r2SCAN predicts that scheelite-type YVO4 has a mean atomic volume of 11.8 A^3/atom. Measurements on YVO4 (I41/amd) find a volume of 13.28 Å³/atom (diffraction).
HSE06 gives monoclinic MgZn5S2Se4 (Cm, #8) (under uniaxial strain of -1.5% in the [001] direction, other dimensions fixed) a computed energy band gap of 2.82 eV.
HSE06 predicts that cubic Hf2MnPd (Fm-3m, #225) has a formation energy per atom of -0.02 eV per atom.
PBEsol gives Sc4NiCu3 (P4/mmm) a formation energy per atom of -0.33 eV per atom.
PBEsol+DMFT predicts that tetragonal MgIrNiGa (I-4m2, #119) has a computed energy band gap of 0.00 eV.
SevenNet-0 (machine-learned potential) predicts that VRu2Si (Fm-3m) (at 5 GPa) (remark: not the ground state) has a mean atomic volume of 12.9 A^3/atom.
PBEsol+D3(BJ) predicts that chalcopyrite CuBS2 has a computed minimum direct band gap of 1.819 eV. In experiments on it, the band gap is 3.61 eV (powder, UV-Vis diffuse reflectance).
PET-OMAD-S (machine-learned potential) gives EuGe2-type BaSi2 (under an applied pressure of 2 GPa) a mean atomic volume of 23.7 A^3/atom. In the lab, BaSi2 (P-3m1) at ambient pressure shows a volume of 25.20 Å³/atom (diffraction).
mTASK gives trigonal SbGaSO6 (P312, #149) a hole effective mass (harmonic mean over directions) of 0.447 mₑ.
HSE06 predicts that trigonal W4Mo2C3Si3 (P3m1, #156) has a mean atomic volume of 12.3 A^3/atom.
r2SCAN+D3(BJ) predicts that Al2AsSb (R3m) has a computed energy band gap of 0.91 eV.
LDA gives tetragonal Mn2FeCoAl8 (I4/mmm, #139) (remark: doubtful: it includes the strain energy of another functional's geometry) an enthalpy of mixing ΔH_mix from the P4/mmm end members MnFeAl4 and MnCoAl4 of 5.806 meV/atom.
rSCAN predicts that L12 TiCo3 (Pm-3m) (+1.5% biaxial strain in the (001) plane, other dimensions held) (remark: doubtful) has a magnetic moment per atom of 0.69 μ_B/atom.
r2SCAN-L predicts that AlIrZn2 (I-4m2) has an electronic density of states near the Fermi level (within about 0.2 eV) of 0.309 states/eV per atom and a mean Fermi speed of 6.040 10⁵ m/s.
r2SCAN gives tetragonal LaCuBi2 (P4/nmm, #129) a formation energy per atom of -0.63 eV per atom.
MGGAC gives orthorhombic InGa2Al2As5 (Imm2, #44) a hole effective mass (harmonic mean over directions) of 0.298 mₑ.